First-principles data

With PBEsol, we obtain for the ilmenite-type zinc metasilicate(11-20) surface (No. 148) (9.5 Å film) an E_vac − E_VBM of 7.23 eV.

Calculations on a neutral V_Sn center in trigonal Cd2SnS2Se (No. 156) (24-atom cell, from the pure elements) with HSE06 (remark: doubtful: it includes the strain energy of another functional's geometry) yield an energy of formation of 1.26 eV.

Experimentally, VMn2Ga (Fm-3m) has a saturation moment per atom of 0.45 μB (polycrystal, 5 K, SQUID VSM magnetisation). With LDA+SOC, we obtain for cubic VMn2Ga (No. 225) (remark: doubtful) a magnetic moment per atom of 0.49 Bohr magnetons per atom.

As measured, MnCoGe (P63/mmc) has a saturation moment per atom of 0.9 μB (Ni2In type). With HISS, we obtain for hexagonal MnCoGe (No. 194) a magnetic moment per atom of 1.50 Bohr magnetons per atom.

With r2SCAN, we obtain for AgZn2AlSe4 (I-42m) a lattice parameter a of 5.814 Å and a c-axis lattice parameter of 11.20 Å.

With PBEsol, we obtain for monoclinic TiPt2CuAl2 (No. 10) an electronic density of states near the Fermi level (within about 0.4 eV) of 0.444 states/eV per atom.

Calculations on tetragonal Ta2W2VC5 (No. 139) with BEEF-vdW yield an electronic density of states near the Fermi level (within about 0.4 eV) of 0.489 states/eV per atom.

Calculations on tetragonal Rh4Ni (No. 139) with r2SCAN yield a lattice parameter a of 2.678 Å, a c-axis lattice parameter of 18.27 Å, a D_calc of 11.92 g/cc, an average distance from each atom to its closest neighbor of 2.605 Å and a shortest interatomic distance of 2.556 Å.

Calculations on tetragonal TiIr2Cu (No. 123) with r2SCAN yield an electronic density of states near the Fermi level (within about 0.4 eV) of 0.715 states/eV per atom.

With OFR2, we obtain for orthorhombic Hf5TiCo4Li6 (No. 38) an electronic density of states near the Fermi level (within about 0.4 eV) of 0.734 states/eV per atom.

Calculations on the (100) surface of Fe2NiGa (I4/mmm) (3.5 Å film) with LDA (remark: doubtful: it includes the strain energy of another functional's geometry) yield a specific surface energy of 2.72 J/m2.

With r2SCAN, we obtain for Pb2SSe (Cm) a ΔEf of -0.68 eV/atom.

With PBEsol, we obtain for orthorhombic CoRuNi2Si2 (No. 31) an alloy formation enthalpy from the Pnma parent compounds CoNiSi and RuNiSi of 25.32 meV per atom, a νH of 0.340, an isotropic aggregate VP of 6.387 km/s, a polycrystalline transverse sound velocity of 3.145 km/s and a Debye temperature ΘD from the average sound velocity of 469.6 K.

Calculations on triclinic Cs2CdGeSO3 (No. 1) with LDA (remark: doubtful: it includes the strain energy of another functional's geometry) yield a ΔEf of -1.60 eV/atom.

Calculations on the tetragonal TiNi8(100) surface (No. 139) (3.7 Å film) with PBEsol yield an electronic density of states near the Fermi level (within about 0.2 eV) of 1.619 states/eV per atom, a spin polarization ratio near the Fermi energy of -64.22 % and a maximum spin magnetic moment on a single atom of 0.713 μB.

Calculations on orthorhombic Co3IrAlGa3 (No. 47) with PBEsol+DMFT yield a largest long-lived d-shell local moment in the paramagnetic state of 0.253 μB, a maximum instantaneous local moment of a d shell of 1.369 μB and a QP mass enhancement of 1.477.

Calculations on a neutral Sn vacancy in Sr3PtIn3Sn2 (P31m) (27-atom cell, from the pure elements) with r2SCAN (remark: doubtful) yield an energy of formation of 1.07 eV.

Calculations on P substituting for C (site 2 of 2) in C3N (Cmmm) (1 in 24) with HSE06+D3(BJ) (remark: doubtful: the cell isn't fully relaxed) yield a ΔE_sub of 3.75 eV.

Calculations on trigonal V18Cu2NiP3 (No. 143) with vdW-DF2 (remark: doubtful: it includes the strain energy of another functional's geometry) yield an alloy formation enthalpy from the P3 parent compounds V6NiP and V6CuP of 0.509 meV per atom.

With PET-MAD-S 1.6 (machine-learned potential), we obtain for Y2GeAs (Cmcm) a ΔEf of -1.38 eV/atom.

With HSE06, we obtain for the (100) surface of BaHAt (P4/nmm) (14.2 Å film) a specific surface energy of 0.33 J/m2.

Calculations on the (010) surface of La4AuBr5 (C2/m) (8.1 Å film) with r2SCAN yield an electronic density of states near the Fermi level (within about 0.2 eV) of 0.613 states/eV per atom.

With SevenNet-0 (machine-learned potential), we obtain for cubic WMn2Al (No. 225) a ΔEf of -0.28 eV/atom.

With PBEsol, we obtain for orthorhombic RhPt5 (No. 65) (remark: without LO-TO splitting) a maximum zone-center phonon frequency (no LO-TO splitting) of 206 cm-1.

With r2SCAN, we obtain for a Ga_Mo center in hexagonal MgMoN2 (No. 194) (25% Ga) a calculated gap between the highest occupied and lowest unoccupied levels of 0.000 eV.

Calculations on trigonal BaSr2Fe2SnO9 (No. 164) with LDA yield a magnetic moment per atom of 0.48 Bohr magnetons per atom.

With LDA, we obtain for tetragonal Zr4N3 (No. 139) (remark: doubtful: it includes the strain energy of another functional's geometry) a ΔEf of -2.08 eV/atom.

With PET-OMat-S (machine-learned potential), we obtain for Co2Ni3PtSi6 (Pm) a polycrystalline transverse sound velocity of 3.014 km/s and a Debye temperature ΘD from the average sound velocity of 438.9 K.

With PBEsol, we obtain for monoclinic Ba4Zn2PNAs2 (No. 6) an isotropic aggregate VP of 3.535 km/s, a polycrystalline transverse sound velocity of 1.906 km/s and a Debye temperature ΘD from the average sound velocity of 209.2 K.

Calculations on an Al_Si center (site 4 of 7) in monoclinic Si7C3 (No. 8) (1 in 21) with LDA yield an electronic density of states near the Fermi level (within about 0.4 eV) of 0.088 states/eV per atom.

Calculations on orthorhombic Mg3Ir2Cu (No. 65) with HSE06 yield an electronic density of states near the Fermi level (within about 0.2 eV) of 0.168 states/eV per atom.

Calculations on a neutral V_Cl center in hexagonal lithium chloride (LiCl) (No. 194) (48-atom cell) with r2SCAN yield a total spin magnetic moment of the cell of 1 μB and a maximum spin magnetic moment on a single atom of 0.021 μB.